| compound | space group | case | method | remark | result | experimental value |
|---|---|---|---|---|---|---|
| Zr2V3Mo2 | R-3m | - | MACE-MPA-0 (machine-learned potential) | doubtful: it relaxed to a cell whose proportions differ from the given one's by over 8% | shear modulus (Hill average) 29.30 GPa; Young's modulus (Hill average) 82.79 GPa; elastic constant C11 216.2 GPa; elastic constant C12 160.7 GPa; elastic constant C13 127.3 GPa; elastic constant C33 180.5 GPa | - |
| Rb₃NaAg₂Bi₂ | Pm | - | r2SCAN meta-GGA | - | shear modulus (Hill average) 6.31 GPa; Young's modulus (Hill average) 16.78 GPa; Poisson's ratio (Hill average) 0.330; longitudinal speed of sound in a polycrystal 2.201 km/s; transverse speed of sound in a polycrystal 1.109 km/s | - |
| NiRhF₆ | P3̄ | - | PET-OMat-S (machine-learned potential) | - | shear modulus (Hill average) 29.57 GPa; Young's modulus (Hill average) 69.72 GPa; highest zone-centre vibration of the computed cell 601.2 cm⁻¹; energy relative to the R-3 order 98.25 meV/atom; Poisson's ratio (Hill average) 0.179; longitudinal speed of sound in a polycrystal 4.066 km/s | - |
| MgHg₃STe₃ | Amm2 | - | N12 | - | shear modulus (Hill average) 12.82 GPa; Young's modulus (Hill average) 34.67 GPa; Poisson's ratio (Hill average) 0.352; longitudinal speed of sound in a polycrystal 2.899 km/s; transverse speed of sound in a polycrystal 1.384 km/s; elastic Debye temperature 145.5 K | - |
| Sr₃Mg₂Ag₂Sb₄ | P3̄m1 | - | GGA-PBEsol | - | shear modulus (Hill average) 28.68 GPa; Young's modulus (Hill average) 71.06 GPa; elastic constant C11 99.82 GPa; elastic constant C12 37.93 GPa; elastic constant C13 22.87 GPa; elastic constant C33 59.70 GPa | - |
| MgSn₂P₂ | Cmc2₁ | - | PET-MAD-S 1.6 (machine-learned potential) | - | shear modulus (Hill average) 18.73 GPa; Young's modulus (Hill average) 46.86 GPa; Poisson's ratio (Hill average) 0.251; longitudinal speed of sound in a polycrystal 3.625 km/s; transverse speed of sound in a polycrystal 2.091 km/s; elastic Debye temperature 236.1 K | - |
| Co₄CuAl₃ | P4mm | - | PET-OMat-S (machine-learned potential) | - | shear modulus (Hill average) 52.29 GPa; Young's modulus (Hill average) 140.2 GPa; elastic constant C11 166.8 GPa; elastic constant C12 147.4 GPa; elastic constant C13 129.1 GPa; elastic constant C33 172.0 GPa | - |
| Co4Ni3Pt | P2/m | - | EAM (force field) | - | shear modulus (Hill average) 64.05 GPa; Young's modulus (Hill average) 172.2 GPa; Poisson's ratio (Hill average) 0.344; longitudinal speed of sound in a polycrystal 4.935 km/s; transverse speed of sound in a polycrystal 2.405 km/s; elastic Debye temperature 357.7 K | - |
| PdAu6Sn | I4/mmm | on the lattice of PdAu6Ga | PET-OMat-S (machine-learned potential) | - | shear modulus (Hill average) 18.40 GPa; Young's modulus (Hill average) 53.16 GPa; elastic constant C11 175.6 GPa; elastic constant C12 165.9 GPa; elastic constant C13 149.0 GPa; elastic constant C33 171.5 GPa | - |
| ZrNi₂Si₅ | I4/mmm | - | MACE-MPA-0 (machine-learned potential) | - | shear modulus (Hill average) 41.27 GPa; Young's modulus (Hill average) 110.2 GPa; elastic constant C11 223.1 GPa; elastic constant C12 141.1 GPa; elastic constant C13 74.26 GPa; elastic constant C33 104.7 GPa | - |
| HfZrW₄Mo₂C₆ | Pm | - | PET-OMat-S (machine-learned potential) | - | shear modulus (Hill average) 126.2 GPa; Young's modulus (Hill average) 330.3 GPa; Poisson's ratio (Hill average) 0.308; longitudinal speed of sound in a polycrystal 6.005 km/s; transverse speed of sound in a polycrystal 3.161 km/s; elastic Debye temperature 460.7 K | - |
| Co7SnAl4 | P-3m1 | - | SevenNet-l3i5 (machine-learned potential) | - | shear modulus (Hill average) 38.76 GPa; Young's modulus (Hill average) 107.8 GPa; elastic constant C11 277.6 GPa; elastic constant C12 133.9 GPa; elastic constant C13 113.7 GPa; elastic constant C33 216.3 GPa | - |
| Ti₅Mo₄Al | P4/mmm | - | PET-OMAD-S (machine-learned potential) | - | shear modulus (Hill average) 27.46 GPa; Young's modulus (Hill average) 77.56 GPa; elastic constant C11 202.9 GPa; elastic constant C12 127.4 GPa; elastic constant C13 114.1 GPa; elastic constant C33 208.4 GPa | - |
| CuMn₂NbO₆ | R3 | - | HSE06 hybrid DFT | - | shear modulus (Hill average) 45.14 GPa; Young's modulus (Hill average) 120.8 GPa; largest spin moment on one atom 4.383 μB; Poisson's ratio (Hill average) 0.339; longitudinal speed of sound in a polycrystal 5.828 km/s; transverse speed of sound in a polycrystal 2.880 km/s | - |
| Lu₅Sb₃S | P6₃/mcm | - | PET-OMAD-S (machine-learned potential) | - | shear modulus (Hill average) 36.06 GPa; Young's modulus (Hill average) 92.34 GPa; elastic constant C11 136.2 GPa; elastic constant C12 53.55 GPa; elastic constant C13 38.50 GPa; elastic constant C33 105.3 GPa | - |
| zincblende HgSe | F4̄3m | - | GGA-PBEsol | - | shear modulus (Hill average) 14.46 GPa; Young's modulus (Hill average) 39.66 GPa; elastic constant C11 61.56 GPa; elastic constant C12 46.48 GPa; elastic constant C44 22.31 GPa; Poisson's ratio (Hill average) 0.372 | shear modulus = 14.8 GPa (isotropic average of measured elastic constants), C11 = 61 GPa (cubic), C12 = 43.1 GPa (single crystal, 298 K), C44 = 22 GPa (at 300 K, by pulse-echo sound-velocity measurements), Poisson's ratio = 0.361 (isotropic average of measured elastic constants) |
| Ti5SSe9 | P3m1 | on the lattice of Hf5SSe9 | r2SCAN+D3(BJ) | - | shear modulus (Hill average) 16.32 GPa; Young's modulus (Hill average) 35.73 GPa; elastic constant C11 82.42 GPa; elastic constant C12 9.18 GPa; elastic constant C13 -0.56 GPa | - |
| YGa3N4 | Pmm2 | - | r2SCAN meta-GGA | - | shear modulus (Hill average) 61.03 GPa; Young's modulus (Hill average) 162.7 GPa; Poisson's ratio (Hill average) 0.333; longitudinal speed of sound in a polycrystal 6.540 km/s; transverse speed of sound in a polycrystal 3.273 km/s | - |
| TaMoW6 | Cmmm | - | PET-OMat-S (machine-learned potential) | - | shear modulus (Hill average) 120.1 GPa; Young's modulus (Hill average) 314.7 GPa; Poisson's ratio (Hill average) 0.310; longitudinal speed of sound in a polycrystal 4.987 km/s; transverse speed of sound in a polycrystal 2.617 km/s; elastic Debye temperature 343.4 K | - |
| NaInSb | P1 | - | PET-OMAD-S (machine-learned potential) | - | shear modulus (Hill average) 8.39 GPa; Young's modulus (Hill average) 22.50 GPa; Poisson's ratio (Hill average) 0.341; longitudinal speed of sound in a polycrystal 2.708 km/s; transverse speed of sound in a polycrystal 1.331 km/s; elastic Debye temperature 142.7 K | - |
| PuSn₃ | Pm3̄m | - | MACE-MPA-0 (machine-learned potential) | not the ground state | shear modulus (Hill average) 32.09 GPa; Young's modulus (Hill average) 84.44 GPa; elastic constant C11 108.3 GPa; elastic constant C12 60.26 GPa; elastic constant C44 38.98 GPa; Poisson's ratio (Hill average) 0.316 | - |
| AuPd₄ | Immm | - | PET-OMat-S (machine-learned potential) | - | shear modulus (Hill average) 33.63 GPa; Young's modulus (Hill average) 94.16 GPa; energy relative to the I4/mmm structure -3.70 meV/atom; Poisson's ratio (Hill average) 0.400; longitudinal speed of sound in a polycrystal 3.932 km/s; transverse speed of sound in a polycrystal 1.605 km/s | - |
| TaVGe | P-62m | - | PET-OMat-S (machine-learned potential) | - | shear modulus (Hill average) 79.26 GPa; Young's modulus (Hill average) 209.1 GPa; elastic constant C11 287.0 GPa; elastic constant C12 128.9 GPa; elastic constant C13 165.3 GPa; elastic constant C33 238.5 GPa | - |
| ZnMn₄Se₂Te₃ | I4̄m2 | - | MACE-MPA-0 (machine-learned potential) | - | shear modulus (Hill average) 15.65 GPa; Young's modulus (Hill average) 41.77 GPa; elastic constant C11 67.73 GPa; elastic constant C12 24.74 GPa; elastic constant C13 33.98 GPa; elastic constant C33 57.16 GPa | - |
| Cu₃VS₄ | I4̄2m | - | PET-OMAD-S (machine-learned potential) | - | shear modulus (Hill average) 19.29 GPa; Young's modulus (Hill average) 54.16 GPa; elastic constant C11 112.6 GPa; elastic constant C12 86.35 GPa; elastic constant C13 84.34 GPa; elastic constant C33 110.9 GPa | - |
| K₂PdO₂ | Immm | - | r2SCAN meta-GGA | - | shear modulus (Hill average) 21.37 GPa; Young's modulus (Hill average) 57.72 GPa; Poisson's ratio (Hill average) 0.350; longitudinal speed of sound in a polycrystal 4.565 km/s; transverse speed of sound in a polycrystal 2.191 km/s | - |
| Ag₅InF₈ | C2/m | - | PET-MAD-S 1.6 (machine-learned potential) | doubtful: it relaxed to a cell whose proportions differ from the given one's by over 8% | shear modulus (Hill average) 7.02 GPa; Young's modulus (Hill average) 20.13 GPa; Poisson's ratio (Hill average) 0.434; longitudinal speed of sound in a polycrystal 3.123 km/s; transverse speed of sound in a polycrystal 1.068 km/s; elastic Debye temperature 144.9 K | - |
| Cd₂Zn₄Se₃S₃ | P1 | - | Stillinger-Weber (force field) | - | shear modulus (Hill average) 35.44 GPa; Young's modulus (Hill average) 91.75 GPa; Poisson's ratio (Hill average) 0.295; longitudinal speed of sound in a polycrystal 4.957 km/s; transverse speed of sound in a polycrystal 2.675 km/s; elastic Debye temperature 313.1 K | - |
| UAsS | I4/mmm | - | SevenNet-l3i5 (machine-learned potential) | - | shear modulus (Hill average) 53.11 GPa; Young's modulus (Hill average) 130.5 GPa; elastic constant C11 138.9 GPa; elastic constant C12 54.27 GPa; elastic constant C13 40.37 GPa; elastic constant C33 176.0 GPa | - |
| Pt₃Ni₃Zn₂ | Pmmm | - | SevenNet-0 (machine-learned potential) | - | shear modulus (Hill average) 47.74 GPa; Young's modulus (Hill average) 132.6 GPa; Poisson's ratio (Hill average) 0.388; longitudinal speed of sound in a polycrystal 4.359 km/s; transverse speed of sound in a polycrystal 1.863 km/s; elastic Debye temperature 263.5 K | - |
| FePtPdNi | Pmm2 | - | MACE-MPA-0 (machine-learned potential) | - | shear modulus (Hill average) 87.22 GPa; Young's modulus (Hill average) 228.7 GPa; Poisson's ratio (Hill average) 0.311; longitudinal speed of sound in a polycrystal 5.032 km/s; transverse speed of sound in a polycrystal 2.635 km/s; elastic Debye temperature 366.3 K | - |
| Pd₂Co₃In₂ | C2/m | - | MACE-MPA-0 (machine-learned potential) | - | shear modulus (Hill average) 33.07 GPa; Young's modulus (Hill average) 90.80 GPa; Poisson's ratio (Hill average) 0.373; longitudinal speed of sound in a polycrystal 4.085 km/s; transverse speed of sound in a polycrystal 1.840 km/s; elastic Debye temperature 250.3 K | - |